Computed values

ZrTa₂PdZn₂ (I4mm) by r2SCAN+D3(BJ)-ATM → V/N 16.7 A^3/atom
ScZrV2As2 (I4mm) by HSE12s → V/N 16.3 A^3/atom
Cu₂ZnSnS₃Se (P1) by PET-MAD-S 1.6 (machine-learned potential) → V/N 20.6 A^3/atom
K₅H₃F₂ (C2/m) by DFT-PBEsol → V/N 20.4 A^3/atom
MoPt2-type VPt₂ (Immm) by hybrid DFT (HSE06) → V/N 14.2 A^3/atom [experimental value: volume = 14.39 Å³/atom (diffraction)]
Hg2Cd3S4Se (R3m), +2% biaxial strain in the (0001) plane by HISS → V/N 26.4 A^3/atom
In₃SeS (P2/m) by DFT (LDA) → V/N 24.2 A^3/atom
SrCaNH (R3m) by DFT-PBEsol → V/N 17.3 A^3/atom
RbScO₂ (P6₃/mmc), at 3 GPa by PET-OMAD-S (machine-learned potential) → V/N 13.9 A^3/atom [experimental value: RbScO2 (P63/mmc) at ambient pressure: volume = 14.63 Å³/atom (diffraction)]
Mo₃Rh₂Pt (P6̄m2) by DFT (LDA) → V/N 14.3 A^3/atom
Mn₃FeCo₂Ni₂ (C222) by DFT (r2SCAN) (remark: doubtful: it relaxed to a cell whose proportions differ from the given one's by over 8%) → V/N 12.1 A^3/atom
B₃AlSb₄ (Pm) by DFT (r2SCAN) → V/N 20.8 A^3/atom
SrPb₅Te₆ (C2/m), at 1.5 GPa by DFT-PBEsol → V/N 32.9 A^3/atom
Mo4InC2As (P-6m2) by hybrid DFT (HSE06) → V/N 13.8 A^3/atom
Pt3Se2 (R32) by WC → V/N 18.8 A^3/atom
Sr₃Sc₂O₆ (I4/mmm), +2.4% biaxial strain in the (001) plane by rigid-ion Morse (force field) → V/N 16.0 A^3/atom
Pd₇Sn (Fm3̄m) by MACE-MPA-0 (machine-learned potential) → V/N 16.1 A^3/atom
RaCd₂Sb₂ (P3̄m1) by DFT-PBEsol → V/N 32.7 A^3/atom
zircon-type ScVO₄ by DFT (r2SCAN) → V/N 11.8 A^3/atom [experimental value: volume = 11.72 Å³/atom (diffraction)]
BaAuMg2Si (I4mm) by MS2 → V/N 24.3 A^3/atom
GaAlN₂ (P4/nmm), at 2.5 GPa by SG4 → V/N 8.7 A^3/atom
Pd₂Ga₂Ge (P3̄m1) by DFT (r2SCAN) → V/N 16.5 A^3/atom
Pb3Sn3S4Se2 (P3m1) by DFT-PBEsol → V/N 25.5 A^3/atom
Zr₃Sc₃Ru₂Pt₄ (I4/mmm) by TM → V/N 17.6 A^3/atom